Q: What does PBEsol give for the (100) surface of Be3Ni (I4/mmm) (9.4 Å film)?
A: The surface energy is 2.54 J/m2.

Task: estimate the PBEsol result for the point defect As_{Si} (site 2 of 4) in ordered Ge0.3Si0.7 (Imm2) (doped with 2.86% arsenic).
Answer: calculated gap between filled and empty levels 0.000 eV

Task: estimate the HSE06@PBE result for an isolated sheet of GaSe.
Answer: electron affinity 3.33 eV

Task: estimate the PBE result for the point defect Ge_{C}^0 in Ge2Si5C (I-4) (32-atom host supercell, chemical potentials taken from the elemental phases).
Answer: defect formation energy 0.61 eV

Task: estimate the PBEsol+D3(BJ) result for the (100) surface of CaLaAlO4 (I4mm) (9.3 Å film).
Answer: electron affinity 1.68 eV

Task: estimate the PBEsol result for the (010) SnGeSb2Te5 surface (Cm) (12.2 Å thick film).
Answer: electron affinity 4.04 eV

Q: What does PBEsol+D3(BJ) give for an isolated sheet of H3OF (Pnma) (layer number N = 1)?
A: The electron affinity is 1.64 eV.

Task: estimate the LDA (VWN) result for the (110) surface of CdIn (P4/nmm) (6.7 Å film) (remark: doubtful: it includes the strain energy of another functional's geometry).
Answer: surface energy 0.65 J/m2

Q: What does r²SCAN0 give for ordered AlTe0.25Se0.25S0.5 (P3m1)?
A: The calculated widest gap near the Fermi level is 1.784 eV and the calculated gap between filled and empty levels is 1.784 eV.

Task: estimate the PBE result for the point defect Se_{S}^0 in ordered PbS0.5Se0.5 (Pmmm) (biaxially strained by +0.75% in the (100) plane ({110} in cubic notation), cell of 32 atoms, elemental reference states).
Answer: defect formation energy -0.07 eV

Task: estimate the PBE result for the (11-20) InGaNAs surface (P3m1) (3.8 Å thick film).
Answer: electron affinity 3.49 eV

Task: estimate the PBE result for the point defect Br_{Se} in ordered W0.25Mo0.75S1.5Se0.5 (Pmm2) (1 in every 4 substituted) (remark: doubtful: it includes the strain energy of another functional's geometry).
Answer: substitution energy 1.18 eV

Q: What does PBE give for Al2S3 (R-3c)?
A: The calculated widest gap near the Fermi level is 2.463 eV and the calculated gap between filled and empty levels is 2.463 eV.
When Al2S3 (P61) is measured, the band gap is 4.1 eV.

Q: What does WC give for ordered Cs0.5K0.5GeI3 (R3m)?
A: The energy of formation is -1.22 eV/atom.

Task: estimate the r2SCAN result for the (11-20) surface of ScAl3N4 (P3m1) (6.4 Å film).
Answer: surface energy 1.89 J/m2

Task: estimate the RPBE result for B2 AuZn (Pm-3m).
Answer: volume 16.6 Å³/atom
In experiments on it, the volume is 15.48 Å³/atom (diffraction).